Simulation summary

DFT-r2SCAN gives GaP3O9 (space group P-6c2) a crystallographic density Dx of 2.91 g/cc, a decomposition energy (negative if stable) of 19 meV per atom and a cohesive energy Ec of 5.23 eV atom⁻¹.
DFT-r2SCAN predicts that K2Mn5Sb4 (space group P-4m2) has an average volume per atom of 27.7 Å³/atom.
DFT-r2SCAN gives LiCuW4O12 (space group Immm) a crystallographic density Dx of 8.02 g/cc, a decomposition energy (negative if stable) of 57 meV per atom, a cohesive energy Ec of 6.11 eV atom⁻¹ and an electronic density of states at the Fermi level N(EF) of 0.18 per eV per atom.
DFT-HSE06 predicts that cubic rubidium silicofluoride has an E_form of -3.30 eV atom⁻¹. In the lab, Rb2SiF6 (Fm-3m) shows a formation enthalpy of -2838 kJ/mol, or -3.268 eV/atom (single crystal, 298 K).
rev-vdW-DF2 predicts that tetraphosphorus octaoxide (space group C2/c) has an average volume per atom of 13.7 Å³/atom.
r2SCAN0 predicts that CsBF4 (space group F-43m) has an average volume per atom of 18.6 Å³/atom. Measurements on CsBF4 (Pnma) find a volume of 18.14 Å³/atom (diffraction).
DFT-r2SCAN gives CuMn3Se4 (space group R3m) a theoretical E_gap of 0.00 eV.
r2SCAN+rVV10 predicts that Cs2AgGaF6 (space group Fm-3m) has an E_form of -2.75 eV atom⁻¹.
DFT-r2SCAN gives Fe3RuSi4 (space group P4/mmm) an E_form of -0.33 eV atom⁻¹.
DFT-HSE06 predicts that Cs2CaYBr6 (space group P-6m2) has a theoretical E_gap of 0.79 eV.
DFT-PBE predicts that dibismuth tetroxide (space group C2/c) has an incompressibility of 72 GPa.
DFT-r2SCAN predicts that CoRh (space group Pm-3m) has an incompressibility of 218 GPa.
PET-MAD, harmonic (on a structure that the potential relaxed and DFT didn't) gives BaAu2(CN)4 (space group I4/mmm) a lowest Γ-point optical phonon frequency from a machine-learned potential (negative if imaginary) of 43 1/cm, a ML-potential frequency of the top Gamma-point phonon excluding the LO shift of 2095 1/cm, a MLIP-predicted frequency of the softest cell-doubling mode (negative for an unstable mode) of -38 1/cm, a frequency of the most unstable phonon mode with a machine-learned interatomic potential (negative, or 0 if all modes are stable) of -38 1/cm and a maximum phonon frequency (machine-learning potential) of 2095 1/cm.
DFT-r2SCAN predicts that TaNiPt (space group P3112) has an E_form of -0.54 eV atom⁻¹.
r2SCAN+rVV10 predicts that La12Ni3CdZn3 (space group R3) (no spin) has a crystallographic density Dx of 6.54 g/cc, a cohesive energy Ec of 3.98 eV atom⁻¹ and an electronic density of states at the Fermi level N(EF) of 1.154 per eV per atom.
DFT-r2SCAN gives LuWN3 (space group Pna2_1) a theoretical E_gap of 1.73 eV.